Computed values

Within DFT-HSE06, Ba₃Au₂Zn₂As₄ [P3̄m1] (+3% [11̄00] uniaxial strain) is found to have a volume of 26.7 Å^3/atom.

Within DFT-PBEsol, Hf₃VC₄ [I4/mmm] is found to have a volume of 11.4 Å^3/atom.

Within PET-OMat-S+D3(BJ) (machine-learned potential), Al4P2AsSb [Amm2] (+1.5% biaxial strain in the (001) plane) is found to have a volume of 23.2 Å^3/atom.

CuNO₃ [R3̄c] was studied in vdW-DF2, where its volume equals 11.1 Å^3/atom.

CuGaSTe [I212121] was studied in DFT-PBEsol, where its volume equals 22.3 Å^3/atom.

Ta₄CuAg₃Al₄ [P2/m] was studied in DFT-PBEsol, where its volume equals 15.6 Å^3/atom.

Within DFT-PBEsol, hexagonal perovskite Ba₅Ta₄O₁₅ (+1.6% [11̄00] uniaxial strain) is found to have a volume of 14.2 Å^3/atom. As measured, unstrained Ba5Ta4O15 (P-3m1) has a volume of 14.29 Å³/atom (298 K, diffraction).

Within rigid-ion Morse (force field), TiSiO₄ [F4̄3m] ((001)-plane biaxial strain: +1.5%) is found to have a volume of 20.2 Å^3/atom.

Within r2SCAN+SOC, Rb₃VSe₄ [I4̄3m] is found to have a volume of 35.1 Å^3/atom.

Within MS0, BeBiO3 [R3] is found to have a volume of 12.8 Å^3/atom.

Within PET-OMat-S (machine-learned potential), CaMg2Ga2N4 [Cm] is found to have a volume of 12.9 Å^3/atom.

Within GFN1-xTB (tight binding), SnSi₁₁ [Pmm2] is found to have a volume of 22.6 Å^3/atom.

Tl₂CdZnF₆ [P4/mmm] ((001)-plane biaxial strain: +1.2%) was studied in r2SCAN+SOC, where its volume equals 15.9 Å^3/atom.

ordered PbSe₀.₅Te₀.₅ [Pmm2] was studied in DFT-PBEsol, where its volume equals 31.2 Å^3/atom.

BaAg2VS4 [I222] was studied in DFT-r2SCAN, where its volume equals 23.6 Å^3/atom.

ordered In₀.₈Ga₀.₂Sb [R3m] was studied in DFT-PBEsol, where its volume equals 33.4 Å^3/atom.

AgN2Te [P-1] was studied in r2SCAN+D3(BJ), where its volume equals 26.1 Å^3/atom.

Within DFT-r2SCAN, fluorite-type PtAl₂ is found to have a volume of 17.1 Å^3/atom. Experimentally, PtAl2 (Fm-3m) has a volume of 17.20 Å³/atom (diffraction).

Within DFT-r2SCAN, NaKSeO₄ [I4̄] is found to have a volume of 20.4 Å^3/atom.

TaTi₃Sb₂P₂ [P3m1] was studied in optB86b-vdW, where its volume equals 18.0 Å^3/atom.

cubic Na3Sb [Fm-3m] was studied in DFT-r2SCAN, where its volume equals 25.7 Å^3/atom. Measurements on Na3Sb (P63/mmc) find a volume of 29.48 Å³/atom (diffraction).

ZnGePAs [Cm] was studied in SG4, where its volume equals 21.0 Å^3/atom.

Sr₂H₄SeS₃ [Cm] (-3% [001] uniaxial strain) was studied in rVV10, where its volume equals 22.3 Å^3/atom.

MgScNO [P4/mmm] (-1.2% [001] uniaxial strain) was studied in DFT-PBEsol, where its volume equals 10.4 Å^3/atom.

Within DFT-HSE06, CaCoAlSi₂ [I4̄m2] is found to have a volume of 16.1 Å^3/atom.

Zr5W [C2/m] was studied in DFT-HSE06, where its volume equals 22.0 Å^3/atom.

Ti₃NbN₄ [Pmm2] was studied in DFT-PBEsol, where its volume equals 9.8 Å^3/atom.

Within PET-OMAD-S (machine-learned potential), MgZrPtAg [F4̄3m] is found to have a volume of 17.5 Å^3/atom.

Within HSEsol, InGaAl₂P₄ [Amm2] is found to have a volume of 21.3 Å^3/atom.

Ba₂Bi₃ [Immm] was studied in r2SCAN+D3(BJ), where its volume equals 38.5 Å^3/atom. In the lab, it shows a volume of 38.43 Å³/atom (293 K, diffraction).

GaAl₂Sb₃ [Imm2] was studied in DFT-r2SCAN, where its volume equals 29.3 Å^3/atom.

Cu2MnSiSe4 [I-42m] was studied in DFT-r2SCAN, where its volume equals 21.6 Å^3/atom.